Simulation summary

MgAgZn [I4mm], on the lattice of MgRhZn by HSE06 (remark: doubtful: the k-mesh, or the interpolation on it, may be too coarse) => density of states within about 0.2 eV of the Fermi level 0.232 states/eV per atom, mean Fermi velocity 11.06 10⁵ m/s
LuAuGe [P63mc] by optB88-vdW => density of states within about 0.2 eV of the Fermi level 0.188 states/eV per atom
Ti2Sn [I4/mmm], on the lattice of Hf2Sn by r2SCAN => density of states within about 0.2 eV of the Fermi level 1.305 states/eV per atom, mean Fermi velocity 1.702 10⁵ m/s
cubic YCo<sub>4</sub>Ga [F-43m, No. 216], uniaxial strain ∥ [001]: -1% by SCAN => density of states within about 0.2 eV of the Fermi level 0.967 states/eV per atom, spin polarisation near the Fermi level -45.59 %, largest spin moment on one atom 1.710 μB; vs experiment: unstrained YCo4Ga (alloy, P6/mmm): ordered moment = 1 μB (for Co, 293 K, neutron powder diffraction)
rhombohedral Y<sub>4</sub>Ga<sub>2</sub>Al [R-3m, No. 166] by BEEF-vdW => density of states within about 0.2 eV of the Fermi level 0.907 states/eV per atom
cubic ordered Ti<sub>0.5</sub>Zr<sub>0.5</sub>Mo<sub>2</sub> [F-43m, No. 216] by PBEsol+SOC => density of states within about 0.2 eV of the Fermi level 0.588 states/eV per atom
hexagonal TaNiSi [P-62m, No. 189], in the ZrNiSi lattice by mBEEF => density of states within about 0.2 eV of the Fermi level 0.776 states/eV per atom
orthorhombic ordered Zr<sub>0.75</sub>Hf<sub>0.25</sub>N [Pmm2, No. 25] by AM05 => density of states within about 0.2 eV of the Fermi level 0.258 states/eV per atom
tetragonal YMn2Ga2C [#123], uniaxially strained by -3% along [100] by LDA => density of states within about 0.2 eV of the Fermi level 0.653 states/eV per atom, spin polarisation near the Fermi level -19.15 %, largest spin moment on one atom 1.185 μB
trigonal Ga<sub>3</sub>AlP<sub>2</sub>Sb<sub>2</sub> [P3m1, No. 156] by r2SCAN+SOC => density of states within about 0.2 eV of the Fermi level 0.023 states/eV per atom
orthorhombic YGe<sub>3</sub> [Cmcm, No. 63], uniaxial strain ∥ [010]: +2% by PBEsol => density of states within about 0.2 eV of the Fermi level 0.300 states/eV per atom, energy relative to the unstrained cell 3.018 meV/atom, uniaxial stress, positive in tension 2.406 GPa
rhombohedral Hf<sub>2</sub>RuAl<sub>3</sub> [R-3m, No. 166] by N12 => density of states within about 0.2 eV of the Fermi level 0.834 states/eV per atom
ScAuAg [I4mm] by PBEsol => density of states within about 0.2 eV of the Fermi level 0.366 states/eV per atom, mean Fermi velocity 5.433 10⁵ m/s, shear modulus (Hill average) 48.35 GPa, Young's modulus (Hill average) 128.1 GPa, elastic constant C11 147.8 GPa, elastic constant C12 118.1 GPa
tetragonal V<sub>2</sub>Si [I4/mcm, No. 140], in the Mo<sub>2</sub>Si lattice by LDA (VWN) => density of states within about 0.2 eV of the Fermi level 1.210 states/eV per atom
tetragonal RhNiHg<sub>2</sub> [P4/mmm, No. 123] by PBEsol => density of states within about 0.2 eV of the Fermi level 0.318 states/eV per atom, mean Fermi velocity 5.711 10⁵ m/s, shear modulus (Hill average) 50.91 GPa, Young's modulus (Hill average) 138.4 GPa, elastic constant C11 262.3 GPa, elastic constant C12 78.37 GPa
hexagonal TiTe<sub>2</sub> [P6<sub>3</sub>/mmc, No. 194] by LDA (VWN) => density of states within about 0.2 eV of the Fermi level 0.834 states/eV per atom
Ta4Nb2C3 [P31m] by AM05 => density of states within about 0.2 eV of the Fermi level 0.281 states/eV per atom
HfGe [P63/mmc], started as NiAs type by r2SCAN-L => density of states within about 0.2 eV of the Fermi level 0.332 states/eV per atom, mean Fermi velocity 5.039 10⁵ m/s, energy relative to the Fm-3m structure 86.93 meV/atom
monoclinic Ca<sub>2</sub>Co<sub>2</sub>Ge<sub>2</sub>C [C2/m, No. 12] by HSE06 => density of states within about 0.2 eV of the Fermi level 0.405 states/eV per atom
rhombohedral ordered HfGa<sub>0.5</sub>Al<sub>1.5</sub> [R-3m, No. 166] by MS2 => density of states within about 0.2 eV of the Fermi level 0.343 states/eV per atom
hexagonal Ti<sub>2</sub>CuPdGa<sub>2</sub> [P-6m2, No. 187] by SCAN => density of states within about 0.2 eV of the Fermi level 0.727 states/eV per atom
tetragonal Sc<sub>4</sub>Zr<sub>2</sub>Bi<sub>2</sub>ON [I4/mmm, No. 139] by PBEsol => density of states within about 0.2 eV of the Fermi level 0.874 states/eV per atom
tetragonal Ca<sub>2</sub>La<sub>4</sub>Mn<sub>2</sub>ON [I4/mmm, No. 139] by r2SCAN => density of states within about 0.2 eV of the Fermi level 0.823 states/eV per atom, spin polarisation near the Fermi level -11.17 %, largest spin moment on one atom 4.742 μB
Cu2Si [R-3m] by r2SCAN => density of states within about 0.2 eV of the Fermi level 0.249 states/eV per atom, Drude plasma energy (mean over directions) 7.217 eV, Drude plasma energy (in the basal plane) 7.524 eV, Drude plasma energy (along c) 6.560 eV, resistivity times mean free path, ρλ (mean over directions) 9.619 10⁻¹⁶ Ω m², resistivity times mean free path, ρλ (in the basal plane) 8.971 10⁻¹⁶ Ω m²
VPt [P4/mmm], +2% uniaxial strain along [001], other dimensions held by HSE06 => density of states within about 0.2 eV of the Fermi level 0.427 states/eV per atom, mean Fermi velocity 6.995 10⁵ m/s, energy relative to the unstrained cell 7.422 meV/atom, uniaxial stress, positive in tension 8.920 GPa
LiMn3S4F2 [P-3m1], +1% uniaxial strain along [11-20] by LDA => density of states within about 0.2 eV of the Fermi level 0.393 states/eV per atom, spin polarisation near the Fermi level 65.20 %, largest spin moment on one atom 4.208 μB
tetragonal Hf<sub>5</sub>BN<sub>4</sub> [I4/m, No. 87] by HSE06 => density of states within about 0.2 eV of the Fermi level 0.212 states/eV per atom
orthorhombic W<sub>2</sub>RuNi [Pmm2, No. 25], uniaxial strain ∥ [001]: +2% by PBEsol (remark: doubtful: the average over energy may be far from the value at the Fermi level itself, and can even change the other way) => density of states within about 0.2 eV of the Fermi level 0.933 states/eV per atom
quaternary Heusler CrFeCoGa [F-43m] by optB86b-vdW (remark: doubtful) => density of states within about 0.2 eV of the Fermi level 0.483 states/eV per atom, mean Fermi velocity 1.829 10⁵ m/s, spin polarisation near the Fermi level 15.40 %, largest spin moment on one atom 2.462 μB
Ni5Al3 [Cmmm], +2% biaxial strain in the (100) plane by optB88-vdW => density of states within about 0.2 eV of the Fermi level 0.544 states/eV per atom, energy relative to the unstrained cell 3.807 meV/atom, mean in-plane stress, positive in tension 1.684 GPa
tetragonal CaPtBN [P4/nmm, No. 129] by LDA => density of states within about 0.2 eV of the Fermi level 0.145 states/eV per atom
orthorhombic Mn<sub>2</sub>RhB<sub>2</sub> [Cmmm, No. 65] by optB88-vdW => density of states within about 0.2 eV of the Fermi level 0.700 states/eV per atom, spin polarisation near the Fermi level -12.24 %, largest spin moment on one atom 2.526 μB